crystal; symmetry; case; method; remark; result; observed
h-BN; P63/mmc; +1% biaxial strain in the (0001) plane; r²SCAN+rVV10; -; lattice strain Δd/d0 of the (0001) planes 0.194 %; -
cubic perovskite BiAlO3; -; relaxed from R-3m; WC; doubtful: it includes the strain energy of another functional's geometry; energy per atom referenced to the Pm-3m structure -0.01 meV/atom; -
orthorhombic W4Mo3; Fmm2; -; rSCAN; -; calculated energy gap 0.00 eV; -
monoclinic Ca2VN3; C2/c; -; PET-OMAD-S (machine-learned potential); -; mean atomic volume 13.7 A^3/atom; volume = 14.09 Å³/atom (293 K, diffraction)
tetragonal Y2CoO4; I4/mmm; -; MACE-MPA-0 (machine-learned potential); -; "C11 247.9 GPa; C12 79.82 GPa; C13 112.7 GPa; C33 285.8 GPa; C44 -288.0 GPa"; -
monoclinic Na2Ti7Cr2O19; C2/m; -; DFT-r2SCAN; -; magnetic moment per atom 0.13 Bohr magnetons per atom; -
orthorhombic Gd4Ir3Ge8; Pmm2; -; PBE+U; -; magnetic moment per atom 0.01 Bohr magnetons per atom; -
AlTaO4; Cmc21; -; DFT (LDA); doubtful: it includes the strain energy of another functional's geometry; heat of formation -3.08 eV per atom; -
rhombohedral YScIn2N4; R-3m; uniaxial [11-20] strain of -4.5%; MACE-MPA-0 (machine-learned potential); -; mean atomic volume 12.8 A^3/atom; -
trigonal Mg2ZnO3; P-3m1; (0001) biaxial strain, ε = +2%; DFT-PBEsol; -; calculated minimum direct energy gap 2.279 eV; -
monoclinic TaVF; Cm; (001) biaxial strain, ε = +2%; DFT-PBEsol; -; "density of states within about 0.2 eV of the Fermi energy 0.654 states/eV per atom; average vF 3.245 10⁵ m/s; E(ε) − E(0) 8.135 meV/atom; ⟨σ∥⟩ (tension positive) 4.600 GPa"; -
WMo2ReS8; Pmm2; +1.5% uniaxial strain along [001]; DFT (LDA); -; density of states within about 0.4 eV of the Fermi energy 0.235 states/eV per atom; -
orthorhombic ordered In0.8Ga0.2P; Imm2; uniaxial [001] strain of +3%, laterally clamped; DFT-PBEsol; -; average electron effective mass 0.04 mₑ; -
orthorhombic HgLiTe; Pnma; -; DFT (LDA); -; density of states within about 0.4 eV of the Fermi energy 0.283 states/eV per atom; -
AsSbSeTe2; -; two-dimensional structure; DFT-r2SCAN; doubtful; E_vac − E_VBM 5.70 eV; -
trigonal GeSi2; P-3m1; (0001) biaxial strain, ε = +3.6%; DFT-r2SCAN; -; calculated minimum direct energy gap 0.733 eV; -
VFe3N; P4/mmm; -1.5% biaxial strain in the (110) plane; DFT-PBE; doubtful; "density of states within about 0.2 eV of the Fermi energy 0.885 states/eV per atom; spin polarisation of the electronic states near the Fermi level -32.75 %; max. atomic spin moment ms 2.636 μ_B"; -
monoclinic MnPd; C2/m; pressure: 3 GPa; SCAN; -; magnetic moment per atom 0.00 Bohr magnetons per atom; -
fcc metallic silver; -; uniaxial [001] strain of -2%; DFT-PBEsol; -; "density of states within about 0.2 eV of the Fermi energy 0.262 states/eV per atom; average vF 14.23 10⁵ m/s; E(ε) − E(0) 0.396 meV/atom; applied uniaxial stress (σ > 0 for tension) -0.899 GPa"; -
trigonal Au4Cu5Sn3; P3m1; -; PET-OMat-S (machine-learned potential); -; lowest zone-center optical phonon frequency (negative if imaginary) -30.57 cm⁻¹; -
zinc-blende InAs; F-43m; +2.25% biaxial strain in the (110) plane, other dimensions held; GFN1-xTB (tight binding); -; lowest zone-center optical phonon frequency (negative if imaginary) 208.7 cm⁻¹; -
alpha-disodium disulfide; P-62m; uniaxial [1-100] strain of -1%; PET-MAD-S 1.6 (machine-learned potential); -; mean atomic volume 22.2 A^3/atom; unstrained NaS (R-3m): volume = 26.23 Å³/atom (diffraction)
willemite-II trisilicon tetranitride; -; (111) biaxial strain, ε = -1%; GFN1-xTB (tight binding); -; mean atomic volume 10.3 A^3/atom; unstrained Si3N4 (P63/m): volume = 10.39 Å³/atom (150 K, diffraction)
trigonal Li2F; P-3m1; -; SevenNet-0 (machine-learned potential); -; "C44 4.81 GPa; isotropic Poisson ratio (VRH) 0.376"; -
hexagonal ordered Hf0.5Zr0.5N; P-6m2; (11-20) biaxial strain, ε = +1.5%; PET-MAD-S 1.6 (machine-learned potential); -; mean atomic volume 12.1 A^3/atom; -
rhombohedral ordered MgSn0.5Ge0.5O3; R3; +2.25% [0001]/[11-20] shear strain; rigid-ion Morse (force field); -; "E(ε) − E(0) 0.967 meV/atom; shearing stress (τ) 1.285 GPa"; -
orthorhombic Cu2NiSn; Amm2; -; SevenNet-0 (machine-learned potential); -; heat of formation -0.08 eV per atom; Cu2NiSn (alloy, Fm-3m): formation enthalpy = -56.39 kJ/mol (298 K, tin solution drop calorimetry)
orthorhombic MnFe2Pt4Ni5; Pmmm; uniaxial [100] strain of -2%; DFT-PBEsol; -; mean atomic volume 12.4 A^3/atom; -
rhombohedral Co2PtNi2; R3m; -; EAM (force field); -; mean atomic volume 11.8 A^3/atom; -
tetragonal LaBiAl2O6; P4_2/mcm; pressure: 12 GPa; PET-OMAD-S (machine-learned potential); -; mean atomic volume 10.2 A^3/atom; -
KScPb2S6; Amm2; -; DFT-r2SCAN; doubtful; harmonic mean of the directional hole effective masses 0.338 mₑ; -
orthorhombic ordered Cd0.75Hg0.25Se; Cmmm; -; DFT-PBEsol; -; mean atomic volume 22.8 A^3/atom; -